Computed values

## IrCu3 in R-3m
PBEsol results
atomic volume: 12.3 Å3/atom

## Ni2CuAgInSn in Amm2
r²SCAN results
atomic volume: 17.3 Å3/atom

## SrPdNiAl5 in Imm2
PET-OMat-S (machine-learned potential) results
atomic volume: 18.4 Å3/atom

## Cr2Mn in P-3m1
MACE-MPA-0 (machine-learned potential) results
atomic volume: 11.6 Å3/atom

## CsZnTlF4 in Fmm2
SevenNet-l3i5+D3(BJ) (machine-learned potential) results
atomic volume: 18.6 Å3/atom

## CaRh2Al2 in P4/nmm
PBEsol results
atomic volume: 17.8 Å3/atom

## Ti3Mo2Co in P4/mmm
EAM (force field) results
atomic volume: 15.8 Å3/atom

## TiPdSi in Pnma
MACE-MPA-0 (machine-learned potential) results
atomic volume: 14.9 Å3/atom

## ScAu2Si in Cmcm
PET-MAD-S 1.6 (machine-learned potential) results
atomic volume: 17.5 Å3/atom

## Zr3ZnN in Cmcm
r²SCAN results
atomic volume: 17.1 Å3/atom

## MgBeGe2P4 in I-4
SG4 results
atomic volume: 19.3 Å3/atom

## MnNi5 in P-62m
PBEsol results
atomic volume: 10.7 Å3/atom

## MgHfNi2Bi2 in I-42d
r²SCAN results
atomic volume: 19.9 Å3/atom

## MgPtAs in F-43m
PBEsol results
atomic volume: 18.4 Å3/atom

## Ti3Cu3S8 in R-3m
LDA results
atomic volume: 16.6 Å3/atom

## N2S3Cl2 in P2_1
rVV10 results
atomic volume: 21.2 Å3/atom

## delafossite AgInO2
r²SCANh results
atomic volume: 14.6 Å3/atom
lab value: volume 14.63 Å³/atom (diffraction)

## LaYGa2Al2 in P-3m1
PET-MAD-S 1.6 (machine-learned potential) results
atomic volume: 22.7 Å3/atom

## β-Cr2N in P-31m
PBEsol results
atomic volume: 9.3 Å3/atom
lab value: volume 9.97 Å³/atom (diffraction)

## ScBi2Se3SCl in Cm
PBEsol results
atomic volume: 24.3 Å3/atom

## RuZn6 in Fm-3m
HSE06 results
atomic volume: 15.3 Å3/atom

## La2NiPdZn in Cm
OFR2 results
atomic volume: 21.0 Å3/atom

## Hf2N2O in I4/mmm
PBEsol results
remark: doubtful: it relaxed to a cell whose proportions differ from the given one's by over 8%
atomic volume: 17.1 Å3/atom

## TaMo2 in Fd-3m
PET-OMAD-S (machine-learned potential) results
atomic volume: 16.6 Å3/atom

## Rh2CoSe6 in C2/m
MACE-MPA-0 (machine-learned potential) results
atomic volume: 19.0 Å3/atom

## NaErO2 in R-3m
PBEsol results
atomic volume: 13.4 Å3/atom
lab value: volume 13.72 Å³/atom (diffraction)

## Ag7Cu in P4/mmm
r²SCAN results
atomic volume: 16.6 Å3/atom

## rock-salt SnSe in Fm-3m
HSE06 results
atomic volume: 27.1 Å3/atom
lab value: volume 27.27 Å³/atom (diffraction)

## Ca3N2 in P-3m1
r²SCAN results
atomic volume: 17.1 Å3/atom

## BaAgGa3 in I4mm
PET-OMat-S (machine-learned potential) results
atomic volume: 23.9 Å3/atom

## Ca6AuZn5 in Cmmm
PBEsol results
atomic volume: 23.4 Å3/atom

## MoSSe in Pmma
r²SCAN+D3(BJ) results
atomic volume: 19.2 Å3/atom